Formula; Symmetry; Case; lab value; Theory; Remark; Result
(010)-oriented LiSr2Ge3 surface; Pnnm; 17.6 Å film; -; r²SCAN; -; electron work function 2.43 eV
LiSbSn2O6; R3; substitutional indium on the tin site (site 1 of 2), 1 in 6; -; RPBE; doubtful: it includes the strain energy of another functional's geometry; substitutional energy 0.17 eV
In2AlPAs2; Cm; -; -; PBE; -; closest atom–atom distance 2.378 Å
KO3Br; R3m; neutral vacant potassium site, 45-atom cell; -; vdW-DF-cx; -; "calculated widest band gap in the vicinity of the Fermi level 3.987 eV; calculated energy of the lowest unoccupied state relative to the highest occupied state 0.000 eV"
TiCo; P4/mmm; -; TiCo (Pm-3m): shear modulus = 54 GPa, Young's modulus = 143 GPa; PBE; -; "density of states within about 0.4 eV of the Fermi energy 0.945 states/eV per atom; spin polarisation near the Fermi level 28.50 %; modulus of rigidity (Hill average) 68.90 GPa; Young's modulus (Voigt–Reuss–Hill average) 181.6 GPa; largest local magnetic moment (spin contribution) 0.916 μB; Poisson's ratio (Voigt–Reuss–Hill average) 0.318"
Hf6ZrTiN8; Cm; -; -; optB88-vdW; -; density of states within about 0.4 eV of the Fermi energy 0.280 states/eV per atom
In3Ga5Te2Se2S4; P3m1; -; -; LDA+SOC; doubtful: it includes the strain energy of another functional's geometry; formation enthalpy -0.46 eV/atom
B1 ScN; -; -; volume = 10.94 Å³/atom (diffraction); PBE; -; average volume per atom 11.5 A^3/atom
KHgAs; P63/mmc; neutral vacant potassium site, 24-atom cell, from the pure elements; -; PBE+D3; doubtful: it includes the strain energy of another functional's geometry; energy of formation 2.37 eV
(11-20)-oriented MgSiO3 ilmenite surface; -; 9.4 Å film; -; r²SCAN; doubtful: it includes the strain energy of another functional's geometry; E_surf 1.56 J/m2
MnBi2Te4; R-3m; sheet, 2 layers; MnBi2Te4 (R-3m): band gap = 0.06 eV (film, 2 layers, 7 eV laser ARPES); optB88-vdW; -; calculated band gap 0.56 eV
(11-20)-oriented WSiC2 surface; R3m; 9.3 Å film; -; PBE; doubtful: it includes the strain energy of another functional's geometry; E_surf 1.94 J/m2